| compound | space group | system | measured | theory | remark | result |
|---|---|---|---|---|---|---|
| Cu3Au-type PtCu3 | - | Mo_Cu, 1/24 substitution | - | r²SCAN | - | DOS near E_F (about ±0.4 eV) 0.375 states/eV per atom |
| anticotunnite magnesium silicide | - | (010) surface plane, 8.3 Å thick layer | - | PET-OMat-S (machine-learned potential) | - | E_surf 0.81 J m⁻² |
| BaRhZn2 | #160 | (11-20) surface plane, 8.7 Å thick layer | - | r²SCAN | - | E_surf 0.79 J m⁻² |
| Cs2TeCl4Br2 | #139 | (100) surface plane, 11.3 Å thick layer | - | HISS | - | electron affinity (EA) 3.52 eV |
| RbKHgTe | F-43m | Sr substituting for K, 1 in 8 | - | PBEsol | doubtful | substitution energy E_sub -0.10 eV |
| Co2ZrGe2 | #139 | - | - | r2SCAN+rVV10 | - | DOS near E_F (about ±0.2 eV) 0.517 states/eV per atom |
| Zr3NbBi | - | slab cut parallel to the (001) plane, approximately 11 Å thick, indexed in the unit cell of the ordered structure | - | PBEsol | - | DOS near E_F (about ±0.2 eV) 1.301 states/eV per atom |
| Cu5Al2 | #166 | - | - | MACE-MPA-0 (machine-learned potential) | - | ΔE_f -0.05 eV per atom |
| thortveitite-type scandium disilicate | - | - | volume = 11.47 Å³/atom (diffraction) | r²SCAN | - | mean atomic volume 11.6 Å3/atom |
| Ag3CuO2 | R-3m | - | - | r²SCAN | doubtful: two programs disagree under PBEsol | cell parameter along the c axis 7.100 Å |
| CaNiGa4 | #51 | Au_Ni, 1/4 substitution | - | SOGGA | - | DOS near E_F (about ±0.4 eV) 0.349 states/eV per atom |
| BaLaMg5Si3 | #44 | - | - | r²SCAN | - | mean interatomic distance between barium and its 12 nearest neighbouring atoms 3.493 Å |